Formula  Space group  System  Method  Remark  Result  experiment
platinum disulfide  #186  -  r2SCAN+D3(BJ)  -  lowest optical phonon frequency at Γ (imaginary shown as negative) 28.45 cm⁻¹; orientation-averaged phonon thermal conductivity at 300 K 97.54 W/(m·K); lattice contribution to the thermal conductivity normal to the c axis at 300 K 144.6 W/(m·K); directionally averaged lattice thermal conductivity at 300 K without isotope scattering 102.5 W/(m·K)  PtS2 (P-3m1): thermal conductivity = 85.6 W/(m K) (film, 4 nm, in the basal plane, 295 K, optothermal Raman)
NaKAsH  #156  -  PBEsol  -  bulk modulus B<sub>0</sub> 18 GPa  -
LaAgMgCa  #216  -  PET-OMat-S (machine-learned potential)  -  Voigt–Reuss–Hill shear modulus 15.58 GPa; E<sub>VRH</sub> 40.70 GPa; single-crystal elastic constant C11 47.06 GPa; single-crystal elastic constant C12 28.93 GPa; single-crystal elastic constant C44 22.39 GPa; Hill-averaged Poisson ratio 0.306  -
zinc sulfide  #156  -  r2SCAN  without LO-TO splitting  top zone-centre optical mode 342 cm⁻¹  ZnS (F-43m): highest zone-centre phonon = 278 cm⁻¹ (at 16 K, by Raman scattering)
Ga<sub>2</sub>In<sub>3</sub>N<sub>4</sub>As  #160  -  HISS  -  calculated band gap 0.0 eV  -
Pt<sub>3</sub>Mg<sub>2</sub>As  #166  -  r2SCAN  -  lowest optical phonon frequency at Γ (imaginary shown as negative) -51.46 cm⁻¹  -
Ti4CuAg  P4/mmm  on the lattice of Ti4AuAg  HSE06  -  lowest optical phonon frequency at Γ (imaginary shown as negative) 88.32 cm⁻¹  -
PtZrHfS<sub>6</sub>  #8  -  evGW0@r2SCAN  -  calculated band gap 2.2 eV  -
Sn<sub>3</sub>Al<sub>2</sub>Ba  #191  -  r2SCAN  -  ρ<sub>calc</sub> 5.372 g/cm^3; avg. NN distance r<sub>NN</sub> 3.070 angstrom; lattice parameter along the a axis 6.706 angstrom; lattice constant c 4.345 angstrom; average Al-site bond length (6 nearest neighbors) 2.910 angstrom  -
RuAl5  Pmmm  -  MACE-MPA-0 (machine-learned potential)  -  ΔE<sub>f</sub> -0.3 eV/atom  -
Ir<sub>2</sub>Ti<sub>6</sub>Ta<sub>3</sub>Hf  #160  -  MACE-MPA-0 (machine-learned potential)  -  atomic volume 17 Å³ per atom  -
KBiF4 (potassium bismuth fluoride)  I4_1/amd  -  HSE12s  -  single-crystal elastic constant C13 49.16 GPa; single-crystal elastic constant C33 127.7 GPa; single-crystal elastic constant C44 27.51 GPa; Hill-averaged Poisson ratio 0.322; polycrystalline longitudinal elastic wave velocity v<sub>l</sub> 4.312 km/s; v<sub>t</sub> (polycrystal) 2.210 km/s  -